First-principles data

r²SCAN gives a (110)-oriented Au₄Er surface (space group I4/m) (9.4 Å film) a total magnetic moment per atom of 0.57 μ_B/atom.
optB88-vdW predicts that SrZn11 (space group I41/amd) has a near-Fermi-level density of states (DOS, window half-width ≈ 0.4 eV) of 0.190 states/eV per atom.
MACE-MPA-0 (machine-learned potential) gives Cu₃Cd₂Si (space group P6₃/mmc) an elastic constant C44 of 39.05 GPa, a highest phonon frequency at q = 0 for the cell used in the calculation of 345.1 1/cm, a ν (Hill average) of 0.316, a longitudinal wave velocity of the polycrystalline aggregate of 4.366 km s⁻¹, a polycrystalline shear wave velocity of 2.264 km s⁻¹ and a Debye temperature derived from elastic moduli of 305.7 K.
rVV10 predicts that a sheet of SrGe2P2 (space group R-3m) (2 layers) has an electron affinity χ of 3.93 eV.
HSE06 gives a (100)-oriented Ag₄AuPd surface (space group C2/m) (17.0 Å film) a calculated band gap E_g of 0.00 eV.
HSE03 predicts that BaNa₂SiSe₄ (space group I4̄2m) has a calculated maximum gap around the Fermi energy of 2.967 eV and a calculated occupied-unoccupied gap of 2.967 eV.
r²SCAN predicts that a (110)-oriented GaFe₂Mn surface (space group Fm3̄m) (6.0 Å film) (remark: not the ground state) has a total magnetic moment per atom of 1.97 μ_B/atom.
r²SCAN+rVV10 predicts that a Cd_Bi center in Pt₂Bi₂O₇ (space group Fd3̄m) (1 in 8) has a substitution energy of -0.40 eV.
r²SCAN predicts that a (010)-oriented VZrS₄ surface (space group Pc) (18.1 Å film) has a largest atomic spin magnetic moment of 1.657 μ_B.
r²SCAN gives a Cd_Sc center in Al₄Ta₂Sc (space group I4/mmm) (1 in 4) a near-Fermi-level density of states (DOS, window half-width ≈ 0.4 eV) of 0.421 states/eV per atom.
HISS gives a (010)-oriented CdTlRbSe₂ surface (space group C2/m) (6.6 Å film) a calculated E_g^dir of 2.585 eV.
HSE06 gives Mn substituting for W in ZrWCoSi2 (space group I-4m2) (1 in 5) (remark: doubtful: it includes the strain energy of another functional's geometry) a substitution energy of -0.41 eV.
HSE06 predicts that a sheet of GeSe (space group R-3m) (1 layer) (remark: doubtful) has an electron affinity χ of 3.11 eV. Experiment gives GeSe (Pnma) an electron affinity of 4.27 eV (ionisation energy less the band gap).
MACE-MPA-0 (machine-learned potential) predicts that a (100)-oriented Ga₃Mn₂ surface (space group P4/m) (9.0 Å film) has an E_surf of 1.13 J/m^2.
BEEF-vdW predicts that a Si_B center in RbBC₄N₄ (space group I4₁/a) (1 in 4) (remark: doubtful: it includes the strain energy of another functional's geometry) has a substitution energy of 2.61 eV.
r²SCAN gives a (101̄0)-oriented AuPd₂Ba surface (space group R3̄m) (8.0 Å film) a work function φ of 3.61 eV.
r²SCAN+rVV10 gives a (010)-oriented CoTa₅ surface (space group Cmmm) (6.6 Å film) an E_surf of 3.05 J/m^2.
PBEsol predicts that a neutral Va_N center (site 1 of 3) in Al₃In₂Sc₃N₈ (space group P2/m) (32-atom cell, from the pure elements) has an energy of formation of 4.29 eV.
r²SCAN+rVV10 predicts that SnGe3 (space group R-3) has a near-Fermi-level density of states (DOS, window half-width ≈ 0.2 eV) of 0.196 states/eV per atom.
r²SCAN gives Ni₂BaP₂O₈ (space group R3̄) (remark: not the ground state) a largest atomic spin magnetic moment of 1.687 μ_B. Experimentally, it has an ordered moment of 2 μB (for Ni, 4.2 K, neutron diffraction).
r²SCAN+D3(BJ) predicts that a (100)-oriented Ag₂MgSiS₄ surface (space group I4̄2m) (8.2 Å film) has a calculated band gap E_g of 1.06 eV.
PBEsol predicts that a Sn_Ga center in GaPtV₆ (space group Pm3̄) (1 in 4) has a near-Fermi-level density of states (DOS, window half-width ≈ 0.4 eV) of 1.221 states/eV per atom.
PBEsol gives a (110)-oriented slab of ZnAu₂Y₃ (about 13 Å thick) a calculated band gap E_g of 0.00 eV.
r²SCAN gives BaCrO4 (space group Cmcm) an effective mass of electrons of 1.61 m_0.